Calculated properties

PET-MAD-S 1.6 (machine-learned potential) run on sodium indate (NaInO2) (#194) finished: atomic volume = 15 A^3/atom
GGA-PBEsol run on zinc-blende indium monophosphide (#216), +1.5% uniaxial strain along [001] finished: atomic volume = 25 A^3/atom; vs measured: unstrained InP (F-43m): volume 25.03 Å³/atom (diffraction)
PET-OMAD-S (machine-learned potential) run on MgO (Fm-3m), +2% biaxial strain in the (111) plane finished: atomic volume = 10 A^3/atom; vs measured: unstrained MgO (Fm-3m): volume 9.31 Å³/atom (296 K, diffraction)
MACE-MPA-0 (machine-learned potential) run on HfRh3 (#221), -3.6% biaxial strain in the (001) plane finished: atomic volume = 15 A^3/atom; vs measured: unstrained HfRh3 (Pm-3m): volume 14.96 Å³/atom (diffraction)
PET-MAD-S 1.6 (machine-learned potential) run on B2 RuGa (Pm-3m), +2% biaxial strain in the (110) plane finished: atomic volume = 14 A^3/atom; vs measured: unstrained RuGa (Pm-3m): volume 13.64 Å³/atom (diffraction)
LDA run on Sc4S3N (#221) finished: atomic volume = 15 A^3/atom
LDA run on ZrSiC2 (#160), at 20 GPa finished: atomic volume = 12 A^3/atom
r²SCAN run on YGaN2 (#115) finished: atomic volume = 15 A^3/atom
GGA-PBEsol run on dilithium oxide (Li2O) (#225) finished: atomic volume = 8 A^3/atom; vs measured: volume 8.23 Å³/atom (diffraction)
PBE+D3(BJ) run on BN (F-43m) finished: atomic volume = 6 A^3/atom; vs measured: volume 5.91 Å³/atom (diffraction)
MACE-MPA-0 (machine-learned potential) run on zinc-blende cadmium(II) telluride, at 3 GPa finished: atomic volume = 34 A^3/atom; vs measured: CdTe (F-43m) at ambient pressure: volume 34.01 Å³/atom (diffraction)
LDA run on CaNi2Si2 (#139) finished: atomic volume = 15 A^3/atom